First-principles data

V3W2Al (space group P4/mmm) | HSE06 | volume: 14.3 Å³/atom
C2H8MgN2O4S2 (space group P21/c), at 8 GPa | rVV10 | volume: 9.2 Å³/atom; vs expt.: C2H8MgN2O4S2 (P21/c) at ambient pressure: volume 12.83 Å³/atom (diffraction)
orthorhombic SrRu2Ga5 (space group Immm) | HISS | volume: 18.4 Å³/atom
tetragonal Cs2Lu2Bi2S (space group I4/mmm) | PBEsol | volume: 36.4 Å³/atom
triclinic C20H20F6O4PS12 (space group P-1) | HSE06+D3(BJ) | volume: 11.7 Å³/atom; vs expt.: volume 12.20 Å³/atom (293 K, diffraction)
monoclinic Pb3CdSeTe3 (space group Cm), +1% isotropic strain within the (001) plane | GFN1-xTB (tight binding) | volume: 28.9 Å³/atom
M-type LuTaO4 (space group C2/c), +1% isotropic strain within the (100) plane | PET-OMat-S (machine-learned potential) | volume: 12.1 Å³/atom; vs expt.: unstrained LuTaO4 (P2/c): volume 11.92 Å³/atom (diffraction)
monoclinic Co3RuAg6Cu6 (space group Pm), +1% [100] uniaxial strain | PBEsol | volume: 13.5 Å³/atom
monoclinic InCoGaF6 (space group C2) | HISS | volume: 16.4 Å³/atom
hexagonal Pd2Au3NiIn3 (space group P-62m), at a pressure of 5 GPa | PBEsol | volume: 16.4 Å³/atom
orthorhombic Al5As4Sb (space group Imm2), +1.2% isotropic strain within the (001) plane | r2SCAN | volume: 24.4 Å³/atom
trigonal SrMnWO6 (space group P312) | r2SCAN | volume: 13.4 Å³/atom
rhombohedral K2NaYCl6 (space group R-3), +3% isotropic strain within the (0001) plane | SevenNet-0 (machine-learned potential) | volume: 31.1 Å³/atom
monoclinic Zn2SiAs3 (space group Cm) | r2SCAN | volume: 21.5 Å³/atom
trigonal KNiO6I (space group P312), +1.2% [0001] uniaxial strain | LDA | volume: 14.0 Å³/atom
cubic Fe3CuO (space group Pm-3m) | LDA | volume: 10.1 Å³/atom